Simulation summary

zinc-blende BeS, under biaxial strain of -3% in the (001) plane by PBEsol on HSE06 bands+SOC -> electron mobility at 300 K (mean over directions) 699.1 cm²/(V s), electron mobility at 300 K (in the strained plane, on average) 606.3 cm²/(V s), electron mobility at 300 K (normal to the strained plane) 884.8 cm²/(V s), hole mobility at 300 K (mean over directions) 257.9 cm²/(V s), hole mobility at 300 K (in the strained plane, on average) 250.4 cm²/(V s), hole mobility at 300 K (normal to the strained plane) 272.8 cm²/(V s)
Sn$_{2}$SiGe$_{2}$ [Cm, #8] by r²SCAN -> transverse speed of sound in a polycrystal 2.804 km/s, elastic Debye temperature 309.0 K
chalcopyrite AgAlS2 [I-42d] by r²SCAN -> volume 21.2 Å³ per atom; vs experiment: volume 20.80 Å³/atom (diffraction)
α-AuO$_{2}$F$_{6}$, 1 GPa by HSE06+D3(BJ) (remark: without LO-TO splitting) -> highest zone-center phonon 2014 cm⁻¹
Hf$_{2}$Se [P6$_{3}$/mmc, #194] by HISS -> lowest optical phonon at the zone centre (negative if imaginary) 77.20 cm⁻¹
NaAgTe [F-43m] by PET-MAD-S 1.6 (machine-learned potential) -> volume 27.1 Å³ per atom
Hf$_{3}$CO$_{2}$ [I4/mmm, #139] by rSCAN -> volume 11.9 Å³ per atom
Zr$_{6}$ZnSn [Pm$\bar{3}$, #200] by HSE06 -> volume 21.6 Å³ per atom
InAlSb$_{2}$ [P3m1, #156], under biaxial strain of -2.25% in the (0001) plane by r²SCAN0 -> calculated smallest direct gap 1.975 eV
TaNb$_{3}$V$_{2}$C$_{3}$ [P3m1, #156] by PET-MAD-S 1.6 (machine-learned potential) -> shear modulus (Hill average) 65.72 GPa, Young's modulus (Hill average) 178.0 GPa, elastic constant C11 367.8 GPa, elastic constant C12 106.8 GPa, elastic constant C13 129.4 GPa, elastic constant C33 370.0 GPa
Li$_{2}$HfBr$_{6}$ [P$\bar{3}$1m, #162] by r²SCAN+D3(BJ) -> electron effective mass 2.40 electron masses
ScGa$_{2}$AlO$_{6}$ [R$\bar{3}$, #148] by r²SCAN -> hole mass (harmonic mean over directions) 2.466 m_e
stannite Ag$_{2}$ZnSiSe$_{4}$ by r²SCAN+D3(BJ)-ATM (remark: doubtful) -> static dielectric constant 9.9
InNbO$_{3}$ [R3m, #160] by MACE-MPA-0 (machine-learned potential) -> volume 14.4 Å³ per atom
MnGa [Cmcm], +2.4% shear strain between [100] and [010] by PET-OMat-S (machine-learned potential) -> energy relative to the unstrained cell -0.077 meV/atom, shear stress 0.010 GPa
K$_{3}$In$_{2}$Br$_{5}$ [I4/mmm, #139], shear strain of +3.38% between the [110] and [001] directions by PBEsol -> lowest optical phonon at the zone centre (negative if imaginary) 14.67 cm⁻¹